| Formula | Symmetry | System | measured | Method | Volume [Å³/atom] |
|---|---|---|---|---|---|
| Cs2PbZnBr6 | P4/mmm | - | - | PET-OMat-S (machine-learned potential) | 37.8 |
| Li2CuClBr2 | P3m1 | - | - | PBE+D3(BJ) | 18.2 |
| zinc-blende AlAs | F-43m | - | volume = 22.67 Å³/atom (diffraction) | SCAN | 22.8 |
| zinc-blende CdSe | F-43m | - | CdSe (P63mc): volume = 28.05 Å³/atom (diffraction) | PET-OMAD-S+D3(BJ) (machine-learned potential) | 27.3 |
| rhombohedral BaO3Ti | - | (0001) in-plane biaxial strain of +4.5% | unstrained BaO3Ti (R3m): volume = 12.84 Å³/atom (diffraction) | PET-MAD-S 1.6+D3(BJ) (machine-learned potential) | 13.9 |
| BiCo2CuO4 | C2/m | - | - | r2SCAN | 11.3 |
| As4Mg3Ni3 | P-43m | - | - | PBEsol | 18.0 |
| InGa4AlP6 | Cm | - | - | GFN1-xTB (tight binding) | 22.7 |